{"formula": "rhombohedral B₄NP₃", "sg": "R3m", "xc": "GFN1-xTB (tight binding)", "arithmetic mean of the Voigt and Reuss shear moduli [GPa]": 133.0, "VRH Young's modulus [GPa]": 324.2, "elastic modulus C11 [GPa]": 353.9, "elastic modulus C12 [GPa]": 118.6, "elastic modulus C13 [GPa]": 83.47, "elastic modulus C33 [GPa]": 456.1}
{"formula": "trirutile MgTa₂O₆", "case": "+2.4% uniaxial strain along [001]", "lab value": "unstrained MgTa2O6 (P42/mnm): band gap 4.28 eV (absorption edge in optical transmission)", "xc": "HSE06@PBE", "calculated bandgap energy [eV]": 4.80}
{"formula": "tetragonal Zn₂SSe", "sg": "P4/nmm", "xc": "r²SCAN", "density [g/cm3]": 5.710, "avg. NN distance rNN [Å]": 2.511, "lattice constant a [Å]": 3.678, "c-axis length [Å]": 10.39, "average nearest-neighbor distance at the 6-coordinate Zn site [Å]": 2.601}
{"formula": "tetragonal Sc₂MnAlO₆", "sg": "P4/mmm", "xc": "LDA", "remark": "doubtful", "total magnetic moment per atom [Bohr magnetons per atom]": 0.22}
{"formula": "Ga2TeSe", "sg": "P63mc", "lab value": "GaTe0.5Se0.5 (alloy, monoclinic, C2/m): band gap 1.8 eV (nanostructure, photoluminescence)", "xc": "GW (G0W0 from PBE)", "calculated bandgap energy [eV]": 1.11}
{"formula": "TaWTi2Si4", "sg": "Pmm2", "case": "+2% biaxial strain in the (100) plane", "xc": "LAK", "D(E) averaged from about 0.2 eV below to about 0.2 eV above EF [states/eV per atom]": 0.453}
{"formula": "Ge2SiN4", "sg": "I-42d", "xc": "PBE", "lattice constant a [Å]": 6.787, "c-axis length [Å]": 6.660, "density [g/cm3]": 4.967, "avg. NN distance rNN [Å]": 1.784, "shortest Ge–X distance (X in the first shell) [Å]": 1.865, "maximum first-shell Ge–neighbour separation r_max [Å]": 1.865}
{"formula": "Ta2NbSe2Te4", "sg": "Cm", "case": "+1.5% uniaxial strain along [001]", "xc": "PBE+D3(BJ)", "D(E) averaged from about 0.2 eV below to about 0.2 eV above EF [states/eV per atom]": 0.335, "strain energy [meV per atom]": 0.794, "uniaxial stress (+ tensile, − compressive) [GPa]": 0.841}
{"formula": "monoclinic Ta₈Nb₂C₅", "sg": "C2/m", "xc": "PBEsol", "atomic volume [Å3/atom]": 13.7}
{"formula": "rhombohedral NaYAsBr", "sg": "R3m", "case": "-1% biaxial strain in the (0001) plane", "xc": "PET-OMAD-S (machine-learned potential)", "strain energy [meV per atom]": 1.352, "average in-plane stress (tensile positive) [GPa]": -0.850}
{"formula": "hexagonal CuC₆", "sg": "P6/mmm", "xc": "PET-OMAD-S (machine-learned potential)", "atomic volume [Å3/atom]": 8.6}
{"formula": "Ag", "sg": "Fm-3m", "lab value": "shear modulus 29 GPa (fcc), Young's modulus 82.7 GPa (isotropic), C11 124 GPa (single crystal, 300 K), C12 93 GPa (cubic, single crystal, 298 K, adiabatic), C44 46.1 GPa (fcc, 298 K)", "xc": "PBEsol", "average Fermi velocity [10⁵ m/s]": 14.16, "arithmetic mean of the Voigt and Reuss shear moduli [GPa]": 34.57, "VRH Young's modulus [GPa]": 94.62, "elastic modulus C11 [GPa]": 144.5, "elastic modulus C12 [GPa]": 107.9, "elastic modulus C44 [GPa]": 52.84}
{"formula": "hexagonal TlNbSe₂Te₂", "sg": "P6̄m2", "xc": "LDA (VWN)", "D(E) averaged from about 0.2 eV below to about 0.2 eV above EF [states/eV per atom]": 1.134}
{"formula": "monoclinic SrSnS₂", "sg": "P2₁/c", "xc": "r²SCAN+D3(BJ)-ATM", "harmonic mean of the directional hole effective masses [m_e]": 0.301}
{"formula": "hexagonal TiO₂", "sg": "P6₂22", "lab value": "TiO2 (P42/mnm): volume 10.41 Å³/atom (diffraction)", "xc": "PBEsol", "atomic volume [Å3/atom]": 19.6}
{"formula": "monoclinic ScInYN₃", "sg": "C2/m", "xc": "LAK", "remark": "doubtful: it includes the strain energy of another functional's geometry", "E_f [eV/atom]": -1.23}